| compound | space group | system | measured | theory | remark | result |
|---|---|---|---|---|---|---|
| Pt3Al | Pm-3m | Pd substituting for Al, 1 in 8 | - | DFT-r2SCAN | - | density of states N(E) averaged over approximately E_F ± 0.4 eV 0.721 states/eV per atom |
| stannite-type SnZnCu₂Se₄ | - | Zr_{Cu} defect, 1 in 10 | - | BLYP | doubtful: it includes the strain energy of another functional's geometry | ΔE_sub -1.29 eV |
| V₂RuBaO₈ | No. 164 | - | - | DFT-PBEsol | - | density of states N(E) averaged over approximately E_F ± 0.4 eV 0.300 states/eV per atom; spin polarisation of the electronic states near the Fermi level -56.90 %; Hill shear modulus 28.73 GPa; VRH Young's modulus 76.45 GPa; C11 139.6 GPa; C12 78.09 GPa |
| AlBiS2 | P2/c | (001) surface, 11.8 Å film | - | DFT-PBEsol | - | density of states N(E) averaged over approximately E_F ± 0.2 eV 0.153 states/eV per atom |
| Ga₃Pd₂Y₂ | No. 12 | - | - | vdW-DF-C09 | - | density of states N(E) averaged over approximately E_F ± 0.4 eV 0.578 states/eV per atom |
| AlPd₄Mg₃ | No. 139 | neutral V_{Pd} defect, 32-atom cell, from the pure elements | - | BEEF-vdW | doubtful: it includes the strain energy of another functional's geometry | ΔE_f 1.70 eV |
| cobalt yellow (CoK₃N₆O₁₂) | - | neutral V_{K} defect (site 2 of 2), 44-atom cell | - | DFT-r2SCAN | - | total magnetic moment per cell 1 Bohr magnetons; maximum local spin moment 0.052 Bohr magnetons |
| MnFeAl2 | I-4m2 | - | - | DFT-HSE06 | - | density of states N(E) averaged over approximately E_F ± 0.2 eV 0.347 states/eV per atom; spin polarisation of the electronic states near the Fermi level -53.44 %; maximum local spin moment 3.460 Bohr magnetons |
| spinel GeCu₂O₄ | - | - | ordered moment = 0.89 μB (for Cu, 2 K, neutron powder diffraction) | DFT-PBEsol | doubtful: it relaxed to a cell whose proportions differ from the given one's by over 8% | maximum local spin moment 0.549 Bohr magnetons |
| Nb3Au | Pm-3n | Bi substituting for Nb, 1 in 24 | - | DFT-r2SCAN | - | density of states N(E) averaged over approximately E_F ± 0.4 eV 1.023 states/eV per atom |
| InZn₂Pt₉ | No. 123 | neutral V_{Pt} defect (site 2 of 4), 24-atom cell | - | DFT-PBEsol | - | density of states N(E) averaged over approximately E_F ± 0.4 eV 0.754 states/eV per atom |
| Pt₂S₃ | No. 166 | - | - | optB88-vdW | - | density of states N(E) averaged over approximately E_F ± 0.4 eV 0.259 states/eV per atom |